According to rev-vdW-DF2, 1T-hafnium diselenide in P$\bar{3}$m1 (remark: without LO-TO splitting) has a top optical phonon of 215 cm⁻¹.

At the DFT (r2SCAN) level, hexagonal-diamond germanium in P6$_{3}$/mmc (remark: without LO-TO splitting) shows a top optical phonon of 300 cm⁻¹. Experimentally, it has a highest zone-centre phonon of 299 cm⁻¹ (4-layer polytype, powder, Raman).

According to revPBE, ε-TiH2 in I4/mmm (+1% biaxial strain in the (110) plane) (remark: without LO-TO splitting) has a top optical phonon of 1297 cm⁻¹.

According to SevenNet-0 (machine-learned potential), Ce$_{2}$LaO$_{3}$ in P$\bar{3}$m1 (remark: without LO-TO splitting) has a top optical phonon of 350 cm⁻¹.

At the GFN1-xTB (tight binding) level, InGa$_{2}$BAs$_{4}$ in P3m1 (remark: without LO-TO splitting) shows a top optical phonon of 562 cm⁻¹.

According to DFT-PBEsol, rhombohedral LaAlO3 in R-3c (remark: without LO-TO splitting) has a top optical phonon of 755 cm⁻¹.

According to DFT (LDA), ordered Si$_{0.5}$Ge$_{0.25}$Sn$_{0.25}$ in Pmm2 (+3% biaxial strain in the (001) plane) (remark: without LO-TO splitting) has a top optical phonon of 426 cm⁻¹.

At the PET-OMat-S (machine-learned potential) level, Ta$_{3}$Ga in Pm$\bar{3}$n (remark: without LO-TO splitting) shows a top optical phonon of 212 cm⁻¹.

At the PET-MAD-S 1.6 (machine-learned potential) level, ordered Sc$_{0.8}$Al$_{0.2}$N in R$\bar{3}$m (remark: without LO-TO splitting) shows a top optical phonon of 720 cm⁻¹.

According to PET-OMat-S (machine-learned potential), VAl in P$\bar{6}$m2 (+1.5% biaxial strain in the (0001) plane) (remark: without LO-TO splitting) has a top optical phonon of 371 cm⁻¹.

According to rVV10, ordered CdS$_{0.5}$Se$_{0.5}$ in Pmn2$_{1}$ (on the lattice of Sn2SSe) (remark: without LO-TO splitting) has a top optical phonon of 242 cm⁻¹.

At the rVV10 level, GeBiSb$_{3}$Te$_{7}$ in P3m1 (remark: without LO-TO splitting) shows a top optical phonon of 156 cm⁻¹.